Computed values

Formula  Symmetry  Case  observed  Method  Atomic volume [Å³ per atom]
monoclinic Zn2Sn2PAs3  C2, #5  -  -  r²SCANh  24.5
NiAs-type BaO  P63/mmc, #194  +1% biaxial strain in the (10-10) plane  -  AM05  20.5
monoclinic Be2Zn2TeS3  Pm, #6  -  -  r²SCAN  18.9
rhombohedral Sc2SnC  R-3m, #166  -  -  r²SCAN  18.3
NiAs-type ScTe  -  +1% uniaxial strain along [1-100]  -  PET-MAD-S 1.6 (machine-learned potential)  25.9
orthorhombic BaCaGa4O8  Imm2, #44  -  volume 14.01 Å³/atom (293 K, diffraction)  r²SCAN  13.9
MoPtCu  P-6m2  -  -  r²SCAN+SOC  14.0
monoclinic Lu2Cu2S2TeSe  Cm, #8  -  -  r²SCAN+SOC  22.3